At the LDA level, ZrMoTe₄ (Pmmn, orthorhombic) shows a volume of 26.5 Å³/atom.
According to PBEsol, Sr₂Lu₂Cu₂Se₃S₃ (Cm, monoclinic) has a mean electron mass of 0.59 m_e.
At the r2SCAN+SOC level, CsCu2Cl2I (P21/m) shows an energy of formation of -1.09 eV/atom.
At the PBEsol level, InB₃AsBi₃ (Amm2, orthorhombic) (remark: without LO-TO splitting) shows a top optical phonon of 550 cm-1.
At the PBE0 level, Ga₃AlN₄ (R3m, rhombohedral) shows a volume of 11.1 Å³/atom.
According to r2SCAN+D3(BJ), SrMnAs (P4/nmm) (remark: not the ground state; doubtful: it relaxed to a cell whose proportions differ from the given one's by over 8%) has a transverse speed of sound in a polycrystal of 2.103 km/s and an elastic Debye temperature of 233.9 K.
At the PBEsol level, RbKAs₂F₈ (C2, monoclinic) shows a mean electronic relative permittivity of 2.215 and a long-wavelength refractive index (mean over directions) of 1.488.
At the RPA@r2SCAN level, BSe (Fmm2, orthorhombic) shows an energy relative to the R-3m structure of 19.56 meV/atom.
According to MS1, BaCaMg (I4mm) (-1% biaxial strain in the (110) plane) has a computed band gap of 0.00 eV.
At the AM05 level, HfZrCoNi (Amm2, orthorhombic) ((001)-plane biaxial strain: +2%, cell clamped out of plane) shows a density of states within about 0.2 eV of the Fermi level of 0.842 states/eV per atom and a mean Fermi velocity of 2.935 10⁵ m/s.
According to r2SCAN, VFe₄Pd (F4̄3m, cubic) (remark: doubtful) has an energy of formation of -0.05 eV/atom.
At the r2SCAN level, YSc2InN4 (Cmmm) shows a lattice constant a of 6.519 Å, a lattice constant b of 9.378 Å, a lattice constant c of 3.301 Å, a density of 5.755 g/cm³, a mean distance to the nearest neighbour of 2.315 Å and a shortest distance from Sc to its first shell of neighbours of 2.319 Å.
According to HISS+SOC, Ga4AlP4As (I-4m2) has a volume of 20.5 Å³/atom.
At the LDA level, VCuGa2 (P4/mmm) shows a volume of 12.8 Å³/atom.
According to HSE06, V₃CN₂ (Immm, orthorhombic) has a computed band gap of 0.00 eV.
According to PBEsol, Ti₂Ge₅C₇ (R3m, rhombohedral) has a volume of 12.2 Å³/atom.
At the r2SCAN level, CsRbNa₂Ti₂O₆ (Amm2, orthorhombic) (+3.6% axial strain in the [100] direction) shows a lowest optical phonon at the zone centre (negative if imaginary) of 45.97 cm⁻¹, a mean electronic relative permittivity of 3.317 and a long-wavelength refractive index (mean over directions) of 1.821.
At the optB86b-vdW level, IrAsTe (Pmn2₁, orthorhombic) shows an energy of formation of -0.37 eV/atom.
At the HSE06 level, RbPBr₆ (C2/m, monoclinic) (under biaxial strain of -1.5% in the (001) plane) shows a longest distance from Br to its first shell of neighbours of 2.360 Å and a strain normal to the (001) plane of 0.626 %.
According to HSE06, TiNb₂CN₂ (I4/mmm, tetragonal) has a density of states within about 0.2 eV of the Fermi level of 0.268 states/eV per atom.
According to r2SCAN, CsLiMgTe₂ (C2/m, monoclinic) has a volume of 35.2 Å³/atom.
According to optB86b-vdW, W₂Ti₂S₇Se (P3m1, trigonal) (under biaxial strain of +3% in the (0001) plane) has a density of states within about 0.4 eV of the Fermi level of 0.329 states/eV per atom.
According to HSE06, CrCu₂Pd (P4/mmm, tetragonal) has a density of states within about 0.2 eV of the Fermi level of 0.275 states/eV per atom, a spin polarisation near the Fermi level of 35.99 %, a shear modulus (Hill average) of 48.40 GPa, a Young's modulus (Hill average) of 128.2 GPa, an elastic constant C11 of 159.2 GPa and an elastic constant C12 of 98.14 GPa.
At the r2SCAN-L level, half-Heusler MgPtSb (F4̄3m, cubic) (under biaxial strain of +0.5% in the (110) plane) shows a volume of 21.1 Å³/atom.
According to LDA, CsCo₂P₂ (I4/mmm, tetragonal) (+1.6% axial strain in the [001] direction) has a density of states within about 0.2 eV of the Fermi level of 0.505 states/eV per atom.
At the PET-MAD-S 1.6 (machine-learned potential) level, Li₂InAlSeS₃ (P1, triclinic) (under biaxial strain of +1.6% in the (001) plane) (remark: without LO-TO splitting) shows a top optical phonon of 429 cm-1.
According to HSE06, CsRbK₂Au₂Sb₂ (Pm, monoclinic) has a computed smallest direct gap of 1.637 eV.
According to optB88-vdW, InGaZnO₄ (R3m, rhombohedral) (-3% axial strain in the [112̄0] direction) has an energy relative to the unstrained cell of 5.362 meV/atom and a uniaxial stress, positive in tension of -4.732 GPa.
At the AM05 level, TaNb₃N₄O₄ (Cm, monoclinic) shows a hole mass (harmonic mean over directions) of 1.715 m_e.
According to r2SCAN, MgS (P4₂/mnm, tetragonal) (remark: without LO-TO splitting) has a top optical phonon of 368 cm-1. When MgS (Fm-3m) is measured, the highest zone-centre phonon is 240 cm⁻¹ (infrared spectroscopy).
According to DD-PBE0+SOC, Ba₂In₂O₅ (Ima2, orthorhombic) ((001)-plane biaxial strain: +2%, cell clamped out of plane) has a computed band gap of 2.67 eV. Experiment gives Ba2In2O5 (Ima2) an optical gap of 2.94 eV (at an unstated temperature, by diffuse reflectance spectroscopy, on a polycrystal).
At the HSE06 level, BaIrSiO₆ (P312, trigonal) (-1% axial strain in the [112̄0] direction) shows a largest spin moment on one atom of 1.356 μB, an energy relative to the unstrained cell of 0.741 meV/atom and a uniaxial stress, positive in tension of -1.696 GPa.